DFT results

* trigonal PbTaCSn in P3m1: PW91 calculated band gap 0.00 eV
* tetragonal Sn4As in I4/mmm, cell parameters taken from Bi4As: GGA-PBE calculated band gap 0.00 eV
* Ni3Cu3Sn2 in Pmm2, +2.4% biaxial strain in the (001) plane: DFT-LDA calculated band gap 0.00 eV
* monoclinic WMoS2Se2 in Pm, +4.5% strain along the [100] axis, no transverse cell relaxation: GFN1-xTB (tight binding) calculated band gap 1.08 eV [measured: WMoS2Se2 (alloy, P63/mmc): optical gap 1.74 eV (nanostructure, UV-Vis absorbance)]
* hexagonal YMn6Sn4Ge2 in P6/mmm: GGA-PBE calculated band gap 0.00 eV
* trigonal WMo3N4 in P-3m1, under biaxial strain of +4.5% in the (0001) plane: optB88-vdW calculated band gap 0.00 eV
* YNiGe3 in Cmmm: LAK calculated band gap 0.00 eV [measured: band gap 0 eV (a metal, no gap)]
* GeSb2SeTe3, freestanding sheet: DFT-LDA calculated band gap 0.65 eV
* orthorhombic Ga5As4Sb in Imm2, under biaxial strain of +0.5% in the (010) plane: GGA-PBEsol (remark: doubtful: the gap is so narrow that the bands may be crossed or inverted) calculated band gap 0.02 eV
* Mg2SiO4 in C2/m, at 7.5 GPa: DFT-LDA calculated band gap 4.80 eV [measured: Mg2SiO4 (forsterite, olivine, Pnma) at ambient pressure: band gap 8.8 eV (approximate)]
* tetragonal Cd2STe in P-4m2: GGA-PBEsol calculated band gap 0.45 eV
* TaReSe4 in P-6m2, at 0.5 GPa: rSCAN calculated band gap 0.00 eV
* cubic barium calcium tungsten oxide: DFT-LDA calculated band gap 2.75 eV [measured: Ba2CaWO6 (I4/m): optical gap 3.6 eV (at room temperature, from the onset of optical absorption)]
* rhombohedral BaSrHf2O6 in R3m: GGA-PBEsol calculated band gap 3.66 eV
* monoclinic Ru2GeSi in P21, uniaxially strained by +0.8% along [001]: HSE06@PBE (remark: doubtful: the step to a band edge, which was taken from another method's bands, may not hold here) calculated band gap 0.19 eV [measured: unstrained RuSi0.5Ge0.5 (alloy, P213): band gap 0.2 eV (electrical transport)]
* MoSSe, sheet: HSE06@PBE calculated band gap 2.11 eV
* monoclinic Na3In2Cl5 in C2/m: PBE0@PBE calculated band gap 4.19 eV
* rhombohedral AlSc3O6 in R3: HSE06 hybrid DFT calculated band gap 6.20 eV
* zinc blende indium monophosphide, +1.2% shear deformation between [110] and [001]: GW (G0W0@PBE) calculated band gap 1.17 eV [measured: unstrained InP (F-43m): band gap 1.35 eV (300 K)]
* cubic LiCdF3 in Pm-3m: GW (G0W0@LDA) calculated band gap 3.95 eV
* orthorhombic ZnIn2Se4 (zinc indium selenide) in Aem2: HSE06@PBE calculated band gap 1.76 eV [measured: ZnIn2Se4 (phase not stated): band gap 1.82 eV (one of three discrepant reported values)]
* monoclinic TaNbAsP in Cm, uniaxially strained by +0.75% along [010]: PW91 calculated band gap 0.00 eV
* tetragonal Cd2SeTe in P4/mmm, at 1.5 gigapascals: r2SCAN meta-GGA calculated band gap 0.00 eV
* rhombohedral Cd3Pr in R-3m, (0001) biaxial strain, ε∥ = +2%, ε⊥ = 0: GGA-PBE calculated band gap 0.00 eV
* orthorhombic ZrTi3Si4 in Cmc21, under biaxial strain of -1.5% in the (100) plane: GGA-PBE calculated band gap 0.00 eV
* ScAlN2 in P3m1, -3% biaxial strain in the (0001) plane: HSE06 hybrid DFT calculated band gap 4.22 eV
* monoclinic Ru3Ir2Co in C2/m, under biaxial strain of -1% in the (100) plane: DFT-LDA calculated band gap 0.00 eV
* orthorhombic Al3B5N8 in Pmm2, at 6 gigapascals: r2SCAN meta-GGA calculated band gap 3.27 eV
* orthorhombic AlB3P4 in Imm2: HSE06@PBE calculated band gap 1.09 eV
* spinel tritin tetranitride in Fd-3m: HSE06@PBE (remark: doubtful: the result may owe much to the strain of another method's geometry) calculated band gap 1.91 eV [measured: band gap 1.55 eV (γ, spinel)]
* orthorhombic Zr2TaNbN4 in Pmm2, under biaxial strain of -1% in the (001) plane: GGA-PBEsol calculated band gap 0.00 eV
* tetragonal In3O4Br in P4/mmm, at 16 gigapascals: GGA-PBE calculated band gap 0.00 eV